r²SCAN predicts that a two-dimensional structure of ordered W0.5Mo0.5O3 (+1.2% biaxial strain in its plane) has a calculated minimum vertical band gap of 1.050 eV. GGA-PBEsol predicts that ordered In0.25Al0.75Sb (R3m) has a calculated minimum vertical band gap of 0.520 eV. HSE06@PBE predicts that Li5AgCl6 (C2/m) (+2% biaxial strain in the (010) plane) has a calculated minimum vertical band gap of 5.309 eV. LDA gives Cs2LiSbCl6 (P4/mmm) a calculated minimum vertical band gap of 0.289 eV. Experimentally, SiO2 (P42/mnm) has an optical gap of 8.75 eV (single crystal, 290 K, optical absorption threshold). GGA-PBEsol gives beta-tridymite SiO2 (P63/mmc) a calculated minimum vertical band gap of 5.428 eV. r²SCAN predicts that HfSi5N8 (Pm) (on the lattice of GeSi5N8) has a calculated minimum vertical band gap of 3.702 eV. AM05 gives Sc3Y2AlN6 (P3m1) (on the lattice of Sc3In2AlN6) a calculated minimum vertical band gap of 2.683 eV. As measured, PbO (P4/nmm) has a smallest direct gap of 2.84 eV (300 K, optical absorption). HSE06@PBE predicts that PbO (Cmce) has a calculated minimum vertical band gap of 2.634 eV. HSE06@PBE predicts that ordered CdS0.75Se0.25 (Cm) (at 6 GPa) has a calculated minimum vertical band gap of 1.966 eV. GW (G0W0@PBE) gives ZnWO4 (P2/c) (+1.5% uniaxial strain along [100]) a calculated minimum vertical band gap of 4.374 eV. In the lab, Cd0.5Zn0.5S0.5Se0.5 (wurtzite, P63mc) shows a band gap of 2.45 eV (film, 300 K, optical transmission). GGA-PBE gives CdZnSSe (Pmm2) (+2% biaxial strain in the (010) plane) a calculated minimum vertical band gap of 0.850 eV. GGA-PBEsol predicts that YAl2N3 (Cmc21) has a calculated minimum vertical band gap of 2.358 eV. HSE06@PBE predicts that Ca2Zn2S3Se (P3m1) has a calculated minimum vertical band gap of 2.478 eV. In experiments on unstrained BiOCl (P4/nmm), the smallest direct gap is 3.5 eV (298 K, optical absorption). AM05 gives BiOCl (P4/nmm) (on the lattice of YOCl) a calculated minimum vertical band gap of 2.475 eV. SCAN predicts that Ga2BAl3N6 (P31m) (-2% biaxial strain in the (0001) plane) has a calculated minimum vertical band gap of 4.056 eV. In experiments on unstrained HfO2 (monoclinic, P21/c), the smallest direct gap is 5.61 eV (powder, 300 K, diffuse reflectance). GGA-PBE predicts that monoclinic HfO2 (+3% uniaxial strain along [010], other dimensions held) has a calculated minimum vertical band gap of 4.106 eV. HSE06@PBE predicts that ZnGa6SiN8 (P-42m) has a calculated minimum vertical band gap of 3.125 eV. LDA gives BaSrTiSnO6 (Pmmm) (-1.2% biaxial strain in the (100) plane) a calculated minimum vertical band gap of 3.014 eV. HSE06@PBE gives HfSn3O8 (P-4m2) a calculated minimum vertical band gap of 2.989 eV. rev-vdW-DF2 predicts that ZrSSe (P3m1) has a calculated minimum vertical band gap of 1.194 eV. B3LYP predicts that antifluorite Na2O (+1.2% uniaxial strain along [111]) has a calculated minimum vertical band gap of 3.676 eV. GGA-PBEsol gives Cs4CdPb3Br12 (Im-3m) (+1.2% biaxial strain in the (001) plane) a calculated minimum vertical band gap of 2.263 eV. HSE gives SnWO5 (C2) a calculated minimum vertical band gap of 3.826 eV. As measured, GaSb (F-43m) has a band gap of 0.72 eV (zinc blende, 300 K, optical absorption). GGA-PBEsol predicts that GaSb (remark: doubtful: the gap is so narrow that the bands may be crossed or inverted) has a calculated minimum vertical band gap of 0.021 eV. PBE0 gives Cd2ZnTe3 (Imm2) (+1.5% uniaxial strain along [001]) a calculated minimum vertical band gap of 2.317 eV. GW (G0W0@PBE) gives CaAl2HfO6 (R32) a calculated minimum vertical band gap of 5.686 eV. GGA-PBE gives In2Ga5N7 (I-4m2) a calculated minimum vertical band gap of 0.771 eV. HSE predicts that YIn2GaO6 (R3) (+1% uniaxial strain along [1-100]) has a calculated minimum vertical band gap of 3.631 eV. GGA-PBE predicts that HCdOBr (P63mc) (on the lattice of HCdOCl) has a calculated minimum vertical band gap of 1.636 eV. Measurements on Ga2AlN3 (alloy, P63mc) find a band gap of 4.09 eV (film, photoluminescence peak). HSE predicts that Ga2AlN3 (P63mc) has a calculated minimum vertical band gap of 3.586 eV. HSE06@PBE gives double perovskite Cs2AgInF6 (+3% uniaxial strain along [001], other dimensions held) a calculated minimum vertical band gap of 4.020 eV. Experiment gives Na2Nb4O11 (C2/c) a band gap of 3.6 eV (powder). PBE0 gives Na2Nb4O11 (C2/m) a calculated minimum vertical band gap of 4.971 eV.